{"formula": "gamma-TiCu", "xc": "PBE", "volume per atom [Å^3/atom]": 14.5, "experiment": "volume 14.22 Å³/atom (diffraction)"}
{"formula": "Al2 O6 Pb1 Ti1", "sg": "P4/mmm, No. 123", "xc": "PBE", "volume per atom [Å^3/atom]": 10.3}
{"formula": "Cd2 P2 Sr1", "sg": "P-3m1, No. 164", "xc": "SevenNet-0 (machine-learned potential)", "volume per atom [Å^3/atom]": 24.5}
{"formula": "N4 Pb1 Si2", "sg": "I-42d, No. 122", "xc": "SevenNet-0 (machine-learned potential)", "volume per atom [Å^3/atom]": 12.2}
{"formula": "rock-salt zirconium(III) nitride", "case": "(001) in-plane biaxial strain of +1.5%", "xc": "SCAN", "volume per atom [Å^3/atom]": 12.3, "experiment": "unstrained ZrN (Fm-3m): volume 11.99 Å³/atom (diffraction)"}
{"formula": "CsCl-type ZrRu", "xc": "PBEsol", "volume per atom [Å^3/atom]": 16.9, "experiment": "volume 17.21 Å³/atom (diffraction)"}
{"formula": "Fe1 Pd1 Pt2", "sg": "Pmmm, No. 47", "xc": "PBEsol", "volume per atom [Å^3/atom]": 14.2}
{"formula": "Ir2 O8 Ru1 W1", "sg": "Cmmm, No. 65", "case": "(100) in-plane biaxial strain of -2%", "xc": "r2SCAN", "volume per atom [Å^3/atom]": 10.6}
{"formula": "Al3 As2 P1", "sg": "P3m1, No. 156", "xc": "PBE", "volume per atom [Å^3/atom]": 22.6}
{"formula": "Ta2NbN3", "sg": "Cm", "case": "-0.8% biaxial strain in the (001) plane", "xc": "MACE-MPA-0 (machine-learned potential)", "volume per atom [Å^3/atom]": 10.8}
{"formula": "Co1 Fe1 Mn1 Ni1", "sg": "Pmmm, No. 47", "xc": "PBE", "volume per atom [Å^3/atom]": 11.9}
{"formula": "ordered Ta0.5Nb0.5P", "sg": "Cc, No. 9", "xc": "PBEsol", "volume per atom [Å^3/atom]": 15.5}
{"formula": "α-SnO", "sg": "P4/nmm", "xc": "r2SCAN+D3(BJ)", "volume per atom [Å^3/atom]": 17.2, "experiment": "volume 17.46 Å³/atom (diffraction)"}
{"formula": "Al2 Ni3 Pt3", "sg": "Pmmm, No. 47", "case": "(001) in-plane biaxial strain of +1.6%", "xc": "PBE", "volume per atom [Å^3/atom]": 13.4}
{"formula": "Ge1 N4 Pb2 Si1", "sg": "P3m1, No. 156", "case": "(0001) in-plane biaxial strain of +1%", "xc": "r2SCAN+rVV10", "volume per atom [Å^3/atom]": 16.1}
{"formula": "ordered In0.5Ga0.5Se", "sg": "R3m, No. 160", "xc": "optB88-vdW", "volume per atom [Å^3/atom]": 28.2}
{"formula": "Ag1 Ti2", "sg": "I4/mmm, No. 139", "case": "(001) in-plane biaxial strain of +2%", "xc": "PET-OMat-S (machine-learned potential)", "volume per atom [Å^3/atom]": 17.6}
{"formula": "Al5 As5 Ga2 Sb2", "sg": "R3m, No. 160", "xc": "LDA", "volume per atom [Å^3/atom]": 24.1}
{"formula": "Hg4SSe3", "sg": "P3m1", "case": "+1.2% biaxial strain in the (0001) plane", "xc": "AM05", "volume per atom [Å^3/atom]": 28.2}
{"formula": "Al2 Co1 Ni1", "sg": "Cmmm, No. 65", "case": "(001) in-plane biaxial strain of +1%", "xc": "PBE", "volume per atom [Å^3/atom]": 12.0}
{"formula": "Zn2SeTe", "sg": "P2", "case": "+1.2% biaxial strain in the (100) plane", "xc": "MACE-MPA-0 (machine-learned potential)", "volume per atom [Å^3/atom]": 24.3}
{"formula": "NaCl-type strontium monoselenide", "case": "uniaxially strained by -2.4% along [001]", "xc": "PBE+D3(BJ)", "volume per atom [Å^3/atom]": 29.3, "experiment": "unstrained SrSe (Fm-3m): volume 30.23 Å³/atom (diffraction)"}
{"formula": "Nb1 O4 Zr1", "sg": "P-4m2, No. 115", "case": "(001) in-plane biaxial strain of -1.5%", "xc": "PET-MAD-S 1.6 (machine-learned potential)", "volume per atom [Å^3/atom]": 10.6}
{"formula": "alpha-trigermanium tetranitride", "case": "(0001) in-plane biaxial strain of -2%", "xc": "PBEsol", "volume per atom [Å^3/atom]": 12.1}
{"formula": "Ga6 W1 Zr1", "sg": "C2/m, No. 12", "case": "(010) in-plane biaxial strain of +2%", "xc": "PBE", "volume per atom [Å^3/atom]": 16.8}
{"formula": "HoN", "sg": "Fm-3m", "xc": "PET-OMat-S (machine-learned potential)", "volume per atom [Å^3/atom]": 14.5, "experiment": "volume 14.44 Å³/atom (diffraction)"}
{"formula": "FePdSi4", "sg": "R-3m", "case": "-2.25% biaxial strain in the (0001) plane", "xc": "PBEsol", "volume per atom [Å^3/atom]": 13.7}
{"formula": "ZrGeTiSiO8", "sg": "I-4m2", "case": "at 10 GPa", "xc": "PET-MAD-S 1.6 (machine-learned potential)", "volume per atom [Å^3/atom]": 10.4}
{"formula": "In4Ga2As3Sb3", "sg": "C2", "case": "+2.4% uniaxial strain along [001]", "xc": "PET-OMAD-S+D3(BJ) (machine-learned potential)", "volume per atom [Å^3/atom]": 28.4}
{"formula": "Nb1 O8 Ti3", "sg": "Immm, No. 71", "case": "(001) in-plane biaxial strain of -1.5%", "xc": "PET-OMat-S (machine-learned potential)", "volume per atom [Å^3/atom]": 10.9}
{"formula": "WMo3O12", "sg": "Pm", "case": "-1.2% biaxial strain in the (001) plane", "xc": "r2SCAN+rVV10", "volume per atom [Å^3/atom]": 12.2}
{"formula": "Ag2 O4 Pb1 Ti1", "sg": "I-4m2, No. 119", "xc": "PBE", "volume per atom [Å^3/atom]": 14.4}